First-principles data

## Pb2MgUO6 [R3]
HSE results
calculated VBM–CBM gap: 2.80 eV

## Ca3SnH2 [Cmcm]
HSE results
calculated VBM–CBM gap: 0.56 eV

## PbHf2O5 [Amm2]
HSE results
calculated VBM–CBM gap: 3.68 eV

## Na3H3TeSe2 [P3m1]
HSE results
calculated VBM–CBM gap: 2.94 eV

## WMo2Se4S2 [Amm2]
HSE results
calculated VBM–CBM gap: 1.87 eV

## CsCrBr3 [C2/c]
HSE results
calculated VBM–CBM gap: 2.80 eV

## Ba3Pb5S8 [R3m]
DD-r²SCANH with spin-orbit coupling results
calculated VBM–CBM gap: 1.65 eV

## LiSrWN3 [Cc]
r²SCAN results
calculated VBM–CBM gap: 2.91 eV

## MnS2 [Pnnm]
HSE results
calculated VBM–CBM gap: 1.09 eV
experimental value: MnS2 (Pa-3): band gap = 2.0 eV (approximate value quoted from Zhou et al.)

## LuPO4 [Cmcm]
r²SCAN results
calculated VBM–CBM gap: 5.41 eV
experimental value: LuPO4 (I41/amd): optical gap = 8.6 eV (host exciton creation energy)

## B19 Mg0.5Cd0.5
r²SCAN results
calculated VBM–CBM gap: 0.00 eV

## Cs2TiF6 [Fm-3m]
r²SCAN+rVV10 results
calculated VBM–CBM gap: 5.69 eV

## Rb2TiO3 [Cmcm]
r²SCAN results
calculated VBM–CBM gap: 4.04 eV

## K3Na2LiSb2 [P63/mmc]
r²SCAN+rVV10 results
calculated VBM–CBM gap: 0.76 eV

## Na2CS3 [C2/c]
HSE results
calculated VBM–CBM gap: 2.57 eV

## Na2TiF6 [P321]
GW (G0W0 from r²SCAN) results
calculated VBM–CBM gap: 9.82 eV

## ordered SiTe0.5Se1.5 [C2]
HSE results
calculated VBM–CBM gap: 2.69 eV

## Ca2BeGe2O7 [P-421m]
GGA-PBEsol results
calculated VBM–CBM gap: 3.70 eV

## ordered Cs0.5Li0.5N3 [Cmcm]
G0W0 with spin-orbit coupling results
calculated VBM–CBM gap: 6.81 eV

## K4HfTiO6 [Cm]
r²SCANh results
calculated VBM–CBM gap: 5.17 eV

## ScAl2N3 [R3m]
HSE results
calculated VBM–CBM gap: 4.27 eV

## K3SbS4 [I-43m]
G0W0 with spin-orbit coupling results
calculated VBM–CBM gap: 4.23 eV

## CoB [Pnma]
r²SCAN results
calculated VBM–CBM gap: 0.00 eV
experimental value: band gap = 0 eV (a metal, no gap)

## tetragonal LiYO2
HSE results
calculated VBM–CBM gap: 5.91 eV